Simulation summary

At the HSE06 hybrid DFT level, BaWSe4 (I4_1/amd) ((001) biaxial strain, ε = +1%) shows a computed smallest direct gap of 1.755 eV.
At the GW (G0W0@r²SCAN) level, TiGeO4 (Pmc2_1) shows a computed smallest direct gap of 5.485 eV.
According to HSE06 hybrid DFT, LuSeO3F (P2_1/m) (lattice fixed to that of InSeO3F) has a computed smallest direct gap of 5.363 eV.
At the GGA-PBEsol level, AlN (P4_2/mnm) shows a computed smallest direct gap of 3.755 eV. As measured, AlN (F-43m) has a smallest direct gap of 5.93 eV (film, spectroscopic ellipsometry).
At the HSE06+D3(BJ) level, K2ThBr6 (P-31m) (+1% uniaxial strain parallel to [11-20]) shows a computed smallest direct gap of 5.583 eV, an energy relative to the unstrained cell of 0.141 meV/atom and a uniaxial stress, positive in tension of 0.121 GPa.
According to HSE06 hybrid DFT, MgCdHg3S5 (R3m) (-4.5% biaxial strain in the (10-10) plane) has a computed smallest direct gap of 0.979 eV.
At the HSE06 hybrid DFT level, Mg2Sn2P3As (C2) (+1.5% biaxial strain in the (001) plane) shows a computed smallest direct gap of 1.772 eV, an energy relative to the unstrained cell of 3.548 meV/atom and a mean in-plane stress, positive in tension of 1.470 GPa.
According to DFT-LDA, In2Ga2P3As (P3m1) has a computed smallest direct gap of 0.360 eV.